r2SCAN+SOC run on Ta2C (R-3m), (11-20) slab, slab thickness = 7.7 Å finished: D(E) averaged from about 0.2 eV below to about 0.2 eV above EF = 0.747 states/eV per atom
LDA run on Fe4Co6MnNi5 (Fmmm) (remark: doubtful) finished: D(E) averaged from about 0.4 eV below to about 0.4 eV above EF = 1.163 states/eV per atom, spin polarisation of the electronic states near the Fermi level = -9.37 %, maximum local spin moment = 2.312 Bohr magnetons
PBEsol run on Cs3KCl2I2 (I4/mmm) (remark: doubtful: the cell and its end members may not have kept one structure) finished: mixing enthalpy with respect to P4/mmm K2ClI and P4/mmm Cs2ClI = 17.60 meV per atom
GFN1-xTB (tight binding) run on B6P5As (Cm), neutral As-on-P antisite (site 5 of 5), 36-atom cell finished: calculated maximum gap around the Fermi energy = 1.887 eV, calculated highest occupied to lowest unoccupied eigenvalue gap = 1.887 eV
PBE run on MnP-type PdSi (Pnma) finished: cell length a = 5.616 Å, unit-cell edge length b = 3.473 Å, c-axis lattice parameter = 6.173 Å, crystal density = 7.420 g/cm³, avg. NN distance rNN = 2.456 Å, closest atom–atom distance = 2.456 Å; vs measured: a = 5.65, b = 3.4, c = 6.15 Å (powder, X-ray diffraction, on the paper's own axes), density 7.69 g/cm³
PBE run on ZnSiN2 (R3m), neutral N vacancy (next to 1 Si), 28-atom cell, from the pure elements finished: formation energy E_f = 1.57 eV
PBEsol run on B2 CoAl (Pm-3m), (110) surface, 6.0 Å film finished: avg. NN distance rNN = 2.414 Å, slab thickness d between the centres of the outermost atoms = 4.154 Å, closest atom–atom distance = 2.381 Å
LDA run on Si2CGe (P3m1), neutral vacant Si site (next to 4 Ge), simulation box of 32 atoms (remark: doubtful) finished: D(E) averaged from about 0.4 eV below to about 0.4 eV above EF = 0.159 states/eV per atom
HSE06 run on tetragonal Cu2S, (001) slab, slab thickness = 13.0 Å finished: calculated direct gap Eg,dir = 2.115 eV; vs measured: Cu2S (γ (chalcocite), P21/c): smallest direct gap 1.7 eV (film, 300 K, transmission and reflection)
PET-OMat-S (machine-learned potential) run on Al4PAs2Sb (R3m), Ge substitutional on Sb, 1-in-4 replacement finished: energy of substitution = 0.36 eV
PBE run on BaSnS2 (P21/c), (010) surface, 6.2 Å film finished: specific surface energy = 0.18 J m-2
PBEsol run on Ca3NSb (Pm-3m), As substituting for Sb, 1 in 7 finished: cell length a = 4.796 Å, mean dopant–neighbour distance over the 12 closest atoms = 3.361 Å, relative change in volume per atom = -0.871 %